First-principles data

Formula; Symmetry; Case; Functional; Remark; Result; lab value
SnPS₃; R-3, #148; -2% uniaxial strain parallel to [11-20]; r²SCAN; -; computed smallest direct gap 1.980 eV; -
In₂Se₅; I4/m, #87; -; MS-PBEl; -; volume 29.8 Å³ per atom; -
CaMgSeS; Amm2, #38; -3.6% uniaxial strain parallel to [010]; MACE-MPA-0 (machine-learned potential); -; "energy relative to the unstrained cell 6.379 meV/atom; uniaxial stress, positive in tension -2.365 GPa"; -
Ca₂HfSnO₆; C2/m, #12; -; LDA; -; computed smallest direct gap 4.112 eV; -
BaSr₂Ga₄O₉; R32, #155; lattice fixed to that of BaSr₂In₄O₉; GGA-PBEsol; doubtful; "mean electronic relative permittivity 5.313; long-wavelength refractive index (mean over directions) 2.305"; -
TiNb; Fd-3m, #227; -; PET-OMAD-S (machine-learned potential); -; bulk modulus 121 GPa; -
ZnCdSn₃O₈; Cm, #8; -; r²SCAN; doubtful: the cell and its end members may not have kept one structure; energy of mixing from Cd2Sn3O8 and Zn2Sn3O8 in the C2/m structure 9.352 meV/atom; -
TiRh₄Al₃; I4/mmm, #139; -; GGA-PBEsol; without LO-TO splitting; highest zone-center phonon 373 cm⁻¹; -
CdHg₄S₅; I-4, #82; -; Stillinger-Weber (force field); -; lowest optical phonon at the zone centre (negative if imaginary) 75.38 cm⁻¹; -
CrTaF₆; Fm-3m, #225; -; r2SCAN+rVV10; -; volume 17.4 Å³ per atom; -
Cs3LaY2S6; Cm; -; PET-OMat-S (machine-learned potential); -; formation energy -1.85 eV per atom; -
Heusler NbCo2Al; Fm-3m; +1.6% biaxial strain in the (001) plane; MACE-MPA-0 (machine-learned potential); -; "energy relative to the unstrained cell 3.257 meV/atom; mean in-plane stress, positive in tension 2.622 GPa"; -
LaAgCdSb₂; P3m1, #156; -; SCAN+rVV10; doubtful: the gap is so narrow that the bands may be inverted; hole mass (harmonic mean over directions) 0.139 m_e; -
MgCd₃Te₄; P3m1, #156; -; r2SCAN+D3(BJ)-ATM; -; volume 34.4 Å³ per atom; -
ScRh₂Si₂; I4/mmm, #139; -; LDA; -; lowest optical phonon at the zone centre (negative if imaginary) 144.9 cm⁻¹; -
MgZnSSe; P-4m2, #115; biaxially strained by +2% in the (001) plane; r2SCAN+D4; -; volume 22.8 Å³ per atom; -
Zn2LaPtGa; I4mm; -; AM05; -; density of states within about 0.2 eV of the Fermi level 0.621 states/eV per atom; -
SrCdSi; I-4m2, #119; -; TM; -; volume 25.9 Å³ per atom; -
YCo₃B₂; P6/mmm, #191; -; TM; -; volume 10.6 Å³ per atom; volume = 11.01 Å³/atom (diffraction)
Si3C2Ge; I-4m2; -3% biaxial strain in the (100) plane; GFN1-xTB (tight binding); -; density of states within about 0.2 eV of the Fermi level 0.106 states/eV per atom; -
Ti₆CdCu₂; Fmmm, #69; -; MACE-MPA-0 (machine-learned potential); -; formation energy -0.06 eV per atom; -
HfTa₃Rh₄; Cm, #8; biaxially strained by +0.8% in the (001) plane; HSE06; -; computed band gap 0.00 eV; -
MgTaAu2; Pmmm; on the lattice of MgTaIr2; LDA; -; "density of states within about 0.2 eV of the Fermi level 0.601 states/eV per atom; mean Fermi velocity 5.099 10⁵ m/s"; -
CaS3; Aea2; -; GGA-PBEsol; -; electron effective mass 0.62 electron masses; -